First-principles data

Crystal & Space group & Case & Method & Remark & Highest-frequency Γ mode without LO–TO splitting [cm⁻¹] & measured \\
\hline
Sc$_{3}$GeSe$_{2}$ & Immm & uniaxial strain ∥ [100]: +1.5% & MACE-MPA-0 (machine-learned potential) & without LO-TO splitting & 231 & - \\
CaScLi$_{2}$Ga$_{2}$ & P$\bar{3}$m1 & +4.5% biaxial strain in (0001), no Poisson relaxation & PET-OMat-S (machine-learned potential) & without LO-TO splitting & 327 & - \\
TiRuPtAl & F$\bar{4}$3m & - & PBEsol & without LO-TO splitting & 305 & - \\
KNa$_{2}$PO$_{4}$ & I$\bar{4}$2m & - & PET-OMAD-S (machine-learned potential) & without LO-TO splitting & 968 & - \\
V$_{4}$CrFe & P4/mmm & - & HSE06 & without LO-TO splitting & 374 & - \\
MgTiZn & P4/nmm & keeping the MgHfZn lattice & HSE06 & without LO-TO splitting & 245 & - \\
CGe$_{3}$ & P$\bar{4}$m2 & - & GFN1-xTB (tight binding) & without LO-TO splitting & 442 & - \\
Ca4Mg & I4/m & - & HSE06 & without LO-TO splitting & 179 & - \\
InAl$_{4}$N$_{5}$ & R$\bar{3}$m & pressure: 8 GPa & PBEsol & without LO-TO splitting & 818 & - \\
Cr2Mn3Al & P4/mmm & +3% biaxial strain in the (001) plane & MACE-MPA-0 (machine-learned potential) & without LO-TO splitting & 263 & - \\
Ti$_{4}$Cr & I4/m & (001) in-plane biaxial strain of +1.5% & HSE06 & without LO-TO splitting & 298 & - \\
Ca6HfSe2S6 & Fm-3m & - & HISS+SOC & without LO-TO splitting & 316 & - \\
KICl$_{2}$ & P6$_{3}$/mmc & - & PBEsol & without LO-TO splitting & 285 & - \\
Ti$_{4}$InAlC$_{2}$ & P$\bar{6}$m2 & - & PBEsol & without LO-TO splitting & 658 & - \\
B2 PdIn & - & (111) in-plane biaxial strain of -2% & PET-MAD-S 1.6 (machine-learned potential) & without LO-TO splitting & 153 & - \\
HfNb$_{5}$ & C2/m & keeping the TiNb$_{5}$ lattice & r2SCAN & without LO-TO splitting & 200 & - \\
Sb$_{4}$O$_{7}$ & P$\bar{1}$ & keeping the Bi$_{4}$O$_{7}$ lattice & r2SCAN & without LO-TO splitting & 753 & - \\
TiMnRhSn & F-43m & on the lattice of TiMnCoSn & PBEsol & without LO-TO splitting & 279 & - \\
Ba3Sr3As2PBr3 & Cm & +2.4% biaxial strain in the (010) plane & r2SCAN & without LO-TO splitting & 215 & - \\
CsRb$_{2}$P & Fm$\bar{3}$m & - & SG4 & without LO-TO splitting & 106 & - \\
Ga3PAsSb & P3m1 & - & r2SCAN & without LO-TO splitting & 351 & - \\
Sn$_{2}$HfGeN$_{4}$ & Cm & uniaxial strain ∥ [010]: +1% & r2SCAN & without LO-TO splitting & 776 & - \\
GeBi$_{2}$Te$_{4}$ & R$\bar{3}$m & - & LDA & without LO-TO splitting & 153 & highest zone-centre phonon = 152 cm⁻¹ (single crystal, 300 K, Raman scattering) \\
BaY$_{3}$Pd & Pm$\bar{3}$m & - & LDA & without LO-TO splitting & 206 & - \\